{"formula": "In5GaSe4S2", "sg": "No. 8", "case": "two-dimensional structure, layer number N = 1", "xc": "rev-vdW-DF2", "remark": "doubtful", "electron affinity (EA) [eV]": 4.7}
{"formula": "ordered In0.4Al0.6Sb0.2As0.8", "sg": "No. 1", "case": "neutral Sb-on-Al antisite (Sb(Al)) (site 1 of 3), 30-atom cell, chemical potentials of the pure elements", "xc": "r2SCAN+rVV10", "remark": "doubtful: it includes the strain energy of another functional's geometry", "formation enthalpy [eV]": 2.1}
{"formula": "BiSbO4", "sg": "Cmmm", "case": "neutral O vacancy (3-fold site), 24-atom cell", "xc": "DFT (r2SCAN)", "largest atomic shift in the host crystal [Å]": 0.181}
{"formula": "Hf4AlN3", "sg": "No. 194", "case": "neutral Hf monovacancy (V(Hf)) (6-fold site), periodic cell with 48 atoms", "xc": "DFT (PBE)", "N(E) within ~0.4 eV of EF [states/eV per atom]": 0.269}
{"formula": "PbCdSSe", "sg": "No. 160", "xc": "r2SCAN+rVV10", "calculated direct band gap [eV]": 1.663}
{"formula": "ordered Hf0.25Zr0.75SiS", "sg": "No. 107", "case": "N on the S site (N(S)) (next to 5 Zr), sublattice concentration 1/8", "xc": "LAK", "remark": "doubtful: it includes the strain energy of another functional's geometry", "substitutional energy [eV]": 1.9}
{"formula": "Mg2SnSiN4", "sg": "I-4", "case": "(100) surface, 4.7 Å film", "xc": "DFT (PBE)", "electron affinity (EA) [eV]": 3.3}
{"formula": "Si2CSn", "sg": "No. 8", "xc": "DFT (r2SCAN)", "N(E) within ~0.4 eV of EF [states/eV per atom]": 0.159}
{"formula": "ordered Na0.5Li0.5AlO2", "sg": "No. 12", "case": "Ba on the Na site (Ba(Na)), sublattice concentration 1/4", "xc": "DFT (PBEsol)", "calculated maximum gap around the Fermi energy [eV]": 3.617, "calculated HOMO-LUMO gap [eV]": 0.000}
{"formula": "Sb2S3", "sg": "Pnma", "case": "Sn substituting for Sb (3-fold site), 1 in 16", "xc": "DFT-LDA", "remark": "doubtful", "net spin magnetic moment per cell [Bohr magnetons]": 0.151, "highest spin magnetic moment among all atomic sites [Bohr magnetons]": 0.037}
{"formula": "MnWO4", "sg": "P2/c", "case": "(001) surface, 10.0 Å film", "xc": "DFT (PBE)", "electron affinity (EA) [eV]": 4.1}
{"formula": "MnCoPtNi", "case": "(110) film, about 8 Å thick (on the ordered crystal's own axes), with Cu for the outermost Mn", "xc": "DFT (PBEsol)", "magnetic moment [μB/atom]": 1.1}
{"formula": "TaW2CN2", "sg": "No. 38", "xc": "r2SCAN+rVV10", "N(E) within ~0.2 eV of EF [states/eV per atom]": 0.325}
{"formula": "orthorhombic WTe2", "case": "two-dimensional structure, number of layers: 2", "xc": "PBE+D3(BJ)", "mean NN distance [Å]": 2.747, "thickness d from the bottommost to the topmost atom [Å]": 11.07, "average layer-to-layer distance [Å]": 6.882}
{"formula": "Ni2ZnCu(110) slab", "sg": "No. 225", "case": "6.0 Å thick film", "xc": "DFT-LDA", "E_vac − EF [eV]": 5.2}
{"formula": "ordered As2S1.5Se1.5", "sg": "No. 8", "xc": "DFT-LDA", "calculated energy gap [eV]": 0.7, "experimental value": "As2S1.5Se1.5 (amorphous): optical gap = 2.0 eV"}
{"formula": "ordered NbAs0.5P0.5", "sg": "No. 9", "case": "neutral Li interstitial (Li(i)), 32-atom cell, chemical potentials of the pure elements", "xc": "PET-MAD-S 1.6 (machine-learned potential)", "formation enthalpy [eV]": 0.6}
{"formula": "In6TeSSe4", "sg": "Cm", "xc": "PBE+D3(BJ)", "formation energy per atom [eV/atom]": -0.5}
{"formula": "TiNiSi4(11-20) slab", "sg": "No. 166", "case": "3.7 Å thick film", "xc": "DFT (PBE)", "surface energy σ [J/m2]": 1.4}
{"formula": "ordered Ge0.5Sn0.5O2(001) slab", "sg": "No. 14", "case": "7.7 Å thick film", "xc": "revPBE", "calculated direct band gap [eV]": 1.133}
{"formula": "In6GaAlN8", "sg": "P3m1", "case": "neutral N vacancy (site 3 of 4), 32-atom cell, from the pure elements", "xc": "MACE-MPA-0+D3(BJ) (machine-learned potential)", "formation enthalpy [eV]": 2.1}
{"formula": "Ag(111) slab", "case": "11.7 Å thick film", "xc": "DFT (PBEsol)", "E_vac − EF [eV]": 4.6, "experimental value": "work function = 4.72 eV (fcc, (111) face, photoelectric measurement)"}
{"formula": "Heusler TiCo2Sn", "sg": "No. 225", "case": "Ni on the Co site (Ni(Co)), 25% Ni-doped", "xc": "DFT (PBEsol)", "remark": "doubtful: the average over energy may be far from the value at the Fermi level itself, and can even change the other way", "near-EF spin polarization [%]": -13.65}
{"formula": "Li3Mg2(010) slab", "sg": "No. 12", "case": "9.6 Å thick film", "xc": "RPBE", "N(E) within ~0.2 eV of EF [states/eV per atom]": 0.452}